Computed values

WMoSeTe3 in P3m1, Sb substituting for Se, 1 in 4 by DFT (r2SCAN) → calculated widest gap near the Fermi level 0.390 eV, calculated gap between filled and empty levels 0.000 eV
SnSeS in Imma, neutral $\mathrm{S_{Se}}$, 24-atom host supercell by DFT-PBE → calculated widest gap near the Fermi level 0.437 eV, calculated gap between filled and empty levels 0.437 eV; vs lab value: SnSeS (alloy, P-3m1): band gap 1.59 eV (nanostructure, diffuse reflectance)
ordered In$_{0.5}$Ga$_{0.5}$P$_{0.5}$As$_{0.5}$ in R3m, $\mathrm{S_{P}}$, 1-in-7 replacement by DFT (r2SCAN) → calculated widest gap near the Fermi level 0.733 eV, calculated gap between filled and empty levels 0.000 eV
elpasolite LuLiCs$_{2}$Cl$_{6}$, $\mathrm{Bi_{Lu}}$, 1-in-4 replacement by HSE06@PBE → calculated widest gap near the Fermi level 5.299 eV, calculated gap between filled and empty levels 5.299 eV
TiSiN$_{2}$O in P1 by DFT (LDA) → calculated widest gap near the Fermi level 2.492 eV, calculated gap between filled and empty levels 2.492 eV
ordered Ge$_{0.5}$Si$_{0.5}$O$_{2}$ in C222$_{1}$, $\mathrm{N_{O}}$ (site 2 of 2), 12.5% N doping by HSE06@PBE (remark: doubtful) → calculated widest gap near the Fermi level 2.970 eV
hexagonal zinc(II) selenide, with +2% equibiaxial strain applied parallel to (0001) by hybrid DFT (HSE06) → calculated widest gap near the Fermi level 2.259 eV, calculated gap between filled and empty levels 2.259 eV; vs lab value: unstrained ZnSe (wurtzite, P63mc): band gap 2.8 eV (0 K, direct)
SnPbTe$_{2}$ in P$\bar{1}$ by DFT-PBE → calculated widest gap near the Fermi level 0.367 eV, calculated gap between filled and empty levels 0.367 eV